DFT results

Formula & Space group & System & Method & Calculated band gap E_g [eV] & expt. \\
\hline
CuPt-ordered Ga₂PAs (112̄0) & - & 11.8-Å-thick slab & r²SCAN & 1.28 & bulk Ga2PAs (alloy, F-43m): band gap 2.0 eV (300 K) \\
perovskite KMgF3 & Pm-3m & - & PBE & 7.29 & - \\
SnSrP & - & slab cut parallel to the (100) plane, thickness: approx. 9 Å, indexing: ordered cell, substitution: Bi for outermost Sn & PBE & 0.00 & - \\
alpha-GeTe & R3m, rhombohedral & - & HSE06@PBE & 0.65 & optical gap 0.5 eV \\
MgCd3S4 & P21/m & - & PBEsol & 0.51 & - \\
SnGeSeTe (010) & R3m, rhombohedral & 4.2-Å-thick slab & PBEsol & 0.78 & - \\
CdO (100) & P4₂/mnm, tetragonal & 12.2-Å-thick slab & PBE+D3 & 0.35 & bulk CdO (Fm-3m): optical gap 2.1 eV (mostly optical data, may exceed electronic gap) \\
orthorhombic GeSe & - & - & rev-vdW-DF2 & 0.63 & band gap 1.13 eV (single crystal, room-temperature absorption) \\